Formula  Symmetry  System  Functional  Remark  Result  measured
ZrSnGe$_{4}$Si$_{2}$O$_{16}$  Cm  -  DFT (PBEsol)  -  orientationally averaged effective hole mass (harmonic average) 1.455 m₀; SnGe$_{2}$SiO$_{8}$–ZrGe$_{2}$SiO$_{8}$ mixing energy (Pm endmembers as reference) 4.931 meV per atom  -
nickel monosilicide  -  (001) slab, approx. thickness 8 Å, Al instead of the outermost Si  revPBE  doubtful  DOS within ~0.2 eV of E$_{F}$ 0.355 states/eV per atom  -
MgSnSb2  R3m  neutral Sn vacancy, 28-atom cell, from the pure elements  DFT-LDA  doubtful: it includes the strain energy of another functional's geometry  E$_{form}$ 1.4 eV  -
rhombohedral lanthanum cobaltite  -  -  DFT (PBE)  -  heat of formation -2.4 eV/atom  formation enthalpy = -1232 kJ/mol (powder, 298.15 K, acid solution calorimetry)
ordered Hf$_{0.5}$Zr$_{0.5}$N  P4/nmm  $\mathrm{Vac_{Zr}}$[0] defect, 32-atom supercell  DFT (PBE)  -  DOS within ~0.4 eV of E$_{F}$ 0.257 states/eV per atom  -
ordered KO$_{3}$Br$_{0.5}$Cl$_{0.5}$  R3m  -  r2SCAN meta-GGA  -  one-third of the trace of the high-frequency dielectric tensor 2.532; orientationally averaged refractive index in the long-wavelength limit 1.591; refractive index difference n$_{e}$ − n$_{o}$ -0.128  -
Hf2CN  R-3m  -  r2SCAN meta-GGA  -  DOS within ~0.4 eV of E$_{F}$ 0.218 states/eV per atom  -
CoCuAl$_{2}$  P4/mmm  $\mathrm{Vac_{Cu}}$[0] defect, 32-atom supercell  DFT (PBEsol)  -  DOS within ~0.4 eV of E$_{F}$ 0.430 states/eV per atom; spin polarisation in the vicinity of the Fermi level 3.07 %; largest local spin magnetic moment μ$_{spin}$ 0.352 Bohr magnetons  -
LuThAl6  P-6m2  (11-20) surface, 9.4 Å film  r2SCAN meta-GGA  -  specific surface energy 1.4 J/m2  -
CaAg$_{4}$Bi$_{2}$  R$\bar{3}$m  (10$\bar{1}$0) face, film 5.6 angstroms in thickness  DFT (PBE)  -  specific surface energy 0.5 J/m2  -
β-silicon nitride  -  -  PBE0@PBE  -  theoretical E$_{g}$ 6.5 eV  Si3N4 (amorphous): band gap = 5.0 eV (stoichiometric)
hexagonal ReB2  P63/mmc  P substituting for B, 25% P  SCAN  -  DOS within ~0.4 eV of E$_{F}$ 0.305 states/eV per atom  -
ordered Ga$_{0.5}$Al$_{0.5}$N  Cm  $\mathrm{As_{N}}$ defect (site 4 of 6), 1 of 18 replaced  DFT (PBE)  -  unit cell dimension a 11.84 Å; b lattice parameter 3.224 Å; c 7.632 Å; average of the 4 shortest interatomic distances from the doping site 2.272 Å; ΔV/V (per-atom volumes) 4.765 %  -
TiWO$_{5}$  Pmn2$_{1}$  -  r2SCAN meta-GGA  -  heat of formation -2.7 eV/atom  -
GaAl$_{2}$  I4/mmm  (001) face, film 5.9 angstroms in thickness  PET-OMat-S (machine-learned potential)  -  specific surface energy 0.8 J/m2  -
AuCuSn$_{2}$  Pnnm  (010) face, film 10.9 angstroms in thickness  DFT (PBEsol)  -  ⟨d$_{NN}$⟩ 2.647 Å; z$_{max}$ − z$_{min}$ of the slab's atomic positions 9.345 Å; minimum atomic pair distance r$_{min}$ 2.602 Å  -